Computed values

Compound  Symmetry  Case  Functional  Remark  CBM effective mass [m_0]  experiment
Li4PCl  R-3m  +2% biaxial strain in the (0001) plane  revPBE+D3(BJ)  -  0.37  -
Hf2Zr3O10  R-3m  -1% uniaxial strain along [0001]  PBE  -  0.93  -
Al2BiPO8  P222  -  PBE+D3(BJ)  -  0.92  -
Ti2N2O  Cmc2_1  -  r2SCAN  -  0.93  -
anti-CdCl2-type Cs2O  -  -2.25% biaxial strain in the (0001) plane, other dimensions held  revPBE+D3(BJ)  -  0.36  -
MgCdZn2Se4  P3m1  -  PBEsol  -  0.10  -
InGa2AlAs4  Cm  +1.5% uniaxial strain along [001]  TASK  -  0.10  -
B1 SrO  -  -  LDA  -  0.51  electron mass 0.77 m_e (polaron, Hall mobility)
Y2ScInN4  I-4m2  -  LDA  -  0.30  -
AlGa3SbP3  R3m  -  LDA  -  0.12  -
Cd4PTe2Br  Pmm2  +1.6% uniaxial strain along [100]  GLLB-SC  -  0.11  -
zinc-blende CuBr  -  -  LDA  doubtful: the gap is so narrow that the bands may be inverted  0.08  electron mass 0.21 m_e (quoted handbook value)
ScSbSe3  -  two-dimensional crystal  WC  -  0.19  -
RbPbI2Br  Pmmm  at 6 GPa  PBEsol  -  0.24  -
WMoS4  R3m  +1.5% biaxial strain in the (0001) plane  r2SCAN  -  0.62  -
Li2SnWO6  P4/m  -  PBE  -  0.37  -
KPd2O3  R-3m  -  revTPSS  doubtful  2.73  -
corundum-type In2O3  R-3c  +1.5% biaxial strain in the (0001) plane  PBE  -  0.14  unstrained In2O3 (cubic, Ia-3): electron mass 0.3 m_e
ZrSe2  -  two-dimensional crystal  PBEsol  -  0.33  -
K2NaScF6  P4/mmm  +1.6% biaxial strain in the (110) plane, other dimensions held  PBE  doubtful  4.77  -
La2YAlO6  P4/mmm  -  r2SCAN  -  0.71  -
Sn5S3Se7  Cm  -  PBE+D3(BJ)  -  0.30  -
rhombohedral AlF3  -  -  PBE  -  0.54  -
In4GaAl3N8  Cm  +1% biaxial strain in the (001) plane  PBE  -  0.12  -